Simulation summary

tetragonal AgAl3As2Se2 (P-4m2, No. 115)
functional: DFT (r2SCAN)
binding energy of a hydrogen-like donor: 27.9 meV
orbital radius of a hydrogen-like donor: 28.0 Å
static permittivity that screens a point charge: 9.2

orthorhombic CdZn3Se4 (cadmium zinc selenide) (Pmn2_1, No. 31)
functional: hybrid DFT (HSE06)
theoretical least direct gap: 2.20 eV
theoretical band gap with spin-orbit coupling: 2.07 eV
experimental value: CdZn3Se4 (alloy, F-43m): band gap 2.46 eV (film, 15 K, photoluminescence)

Dy4SeS3 (P63/mmc)
functional: DFT (r2SCAN)
density: 7.92 g/cm³
energy above competing phases: -2 meV/atom
states at Fermi level: 0.35 per eV per atom

monoclinic SrSn3Se4 (strontium tin selenide) (Pm, No. 6)
functional: DFT (r2SCAN)
shear modulus: 15 GPa
Young's modulus: 37 GPa